Computed values

Within r²SCAN, hafnium monosulfide (HfS) (P63/mmc, No. 194) is found to have an average volume per atom of 16.9 Å3/atom.

cubic perovskite cesium calcium fluoride was studied in r²SCAN+rVV10, where its average volume per atom equals 18.1 Å3/atom.

Within r²SCAN+rVV10, TlNaI (P4/nmm, No. 129) is found to have an average volume per atom of 32.7 Å3/atom.

Within r²SCAN+rVV10, SnZnLa (P63/mmc, No. 194) is found to have an average volume per atom of 25.9 Å3/atom.

Within r²SCAN+rVV10, Ni3Cs2P3 (P-6m2, No. 187) is found to have an average volume per atom of 22.3 Å3/atom.

indium monoselenide (InSe) (C2/m, No. 12) was studied in r²SCAN+rVV10, where its average volume per atom equals 29.2 Å3/atom.

Within r²SCAN, Zr5Si3 (I4/mcm, No. 140) is found to have an average volume per atom of 19.0 Å3/atom. As measured, Zr5Si3 (P63/mcm) has a volume of 18.71 Å³/atom (diffraction).

Within r²SCAN, CuNiMnGe2 (Pmma, No. 51) is found to have an average volume per atom of 14.1 Å3/atom.

SrAuSb (P-6m2) was studied in PBEsol, where its average volume per atom equals 27.8 Å3/atom. In the lab, SrAuSb (P63/mmc) shows a volume of 27.40 Å³/atom (diffraction).

potassium bicarbonate (KHCO3) (P1, No. 1) was studied in r²SCAN, where its average volume per atom equals 13.3 Å3/atom.

Mo2Re (I4/mmm) was studied in r²SCAN, where its average volume per atom equals 15.3 Å3/atom.

RhLi2As (F-43m, No. 216) was studied in PBE, where its average volume per atom equals 13.3 Å3/atom.

Within optB86b-vdW, Lu2O2ClF (P4/nmm, No. 129) is found to have an average volume per atom of 14.3 Å3/atom.

ULi2F5 (Cmmm, No. 65) was studied in r²SCAN+U, where its average volume per atom equals 10.5 Å3/atom.

NiLi2F6 (P-31m, No. 162) was studied in r²SCAN+U, where its average volume per atom equals 9.4 Å3/atom.

Within PBE, Pb7Li4 (Immm, No. 71) is found to have an average volume per atom of 26.3 Å3/atom.

Cd2B5O9At·H2O (P1, No. 1) was studied in r²SCAN, where its average volume per atom equals 11.0 Å3/atom.

Au2Pd (C2/m, No. 12) was studied in r²SCAN, where its average volume per atom equals 16.7 Å3/atom.

Cs3RbKI5 (R3m) was studied in r²SCAN+rVV10, where its average volume per atom equals 52.0 Å3/atom.

Within HSE06, CdHgSi2As4 (I-4, No. 82) is found to have an average volume per atom of 24.0 Å3/atom.

Within r²SCAN, AlRhMg2 (F-43m, No. 216) is found to have an average volume per atom of 15.8 Å3/atom.

Within r²SCAN, Ru3Al2B2 (Cmmm) is found to have an average volume per atom of 11.1 Å3/atom.

Within r²SCAN, niobium oxytrichloride (NbOCl3) (Ama2, No. 40) is found to have an average volume per atom of 28.4 Å3/atom. Experiment gives NbOCl3 (P-421m) a volume of 23.43 Å³/atom (diffraction).

Within rev-vdW-DF2, NaHS (R3m) is found to have an average volume per atom of 16.9 Å3/atom.